Computed values

Calculations on Zr2MgO5 (No. 63) with SevenNet-0 (machine-learned potential) (remark: without LO-TO splitting) yield a top zone-centre optical mode of 678 cm⁻¹.
Calculations on Zn3S2Se (No. 119) with PBE+D3(BJ) yield a G_VRH of 30.74 GPa, a VRH-averaged elastic modulus E of 80.69 GPa, a C11 of 121.9 GPa, a C12 of 34.61 GPa and a C13 of 59.30 GPa.
Calculations on VNb3C3Si (No. 156) with PET-OMAD-S (machine-learned potential) yield a C44 of 176.5 GPa, a VRH Poisson's ratio of 0.265, a vL (polycrystal) of 7.535 km/s, a vt (polycrystal) of 4.258 km/s and a Debye temperature from elastic constants of 620.4 K.
With DFT (PBEsol), we obtain for GeSiO4 (No. 5) a cell volume per atom of 16.6 Å^3/atom.
Calculations on Zr4S7Se (No. 156) with PBE+D3(BJ) yield a density of 4.183 g/cm^3, a mean distance to the closest neighbouring atom of 2.567 Å, a cell length a of 3.647 Å, a lattice constant c of 23.03 Å and a mean distance d_avg of the 6 nearest atoms from the Zr site of 2.573 Å.
With EAM (force field), we obtain for Ni3Pd2PtFe2 (No. 25) (remark: without LO-TO splitting) a top zone-centre optical mode of 279 cm⁻¹.
With DFT (PBE), we obtain for Ge5SiN8 (No. 6) (at 5 GPa) a CBM effective mass of 0.29 m_0.
Calculations on ScCd4 (I4/m) (-3% uniaxial strain along [001]) with AM05 yield a computed Eg of 0.00 eV.
Calculations on TiMoRuAu (F-43m) (at 2 GPa) with DFT (PBEsol) yield a cell volume per atom of 15.4 Å^3/atom.
With HSE06@PBE, we obtain for ZnAgLuP2 (No. 156) (+2% uniaxial strain along [0001]) a computed Eg (direct) of 1.471 eV.
Calculations on KNa2CuO2 (I4mm) with DFT (PBEsol) yield a static dielectric constant ε0 of 9.2.
Calculations on SnZnO2 (P4mm) with LDA (VWN) yield a computed Eg (direct) of 1.788 eV.
With DFT (PBEsol), we obtain for Ni2Pt2Fe3Mn (No. 47) a near-Fermi-level density of states (DOS, window half-width ≈ 0.2 eV) of 0.989 states/eV per atom, a spin polarisation near the Fermi level of -41.99 % and a maximum local spin moment of 3.064 μB.
Calculations on VSeTe (No. 156) (on the lattice of NbSeTe) with PBE+D3(BJ) yield a magnetization M of 0.30 Bohr magnetons per atom.
In the lab, LaAlO3 (Pm-3m) at ambient pressure shows a volume of 11.08 Å³/atom (diffraction). With PET-OMAD-S (machine-learned potential), we obtain for cubic lanthanum aluminum oxide (No. 221) (at 6 GPa) a cell volume per atom of 10.6 Å^3/atom.
With DFT-LDA, we obtain for VHfAs2Cl2 (P2/m) (at 0.5 GPa) a near-Fermi-level density of states (DOS, window half-width ≈ 0.2 eV) of 0.627 states/eV per atom and a maximum local spin moment of 0.039 μB.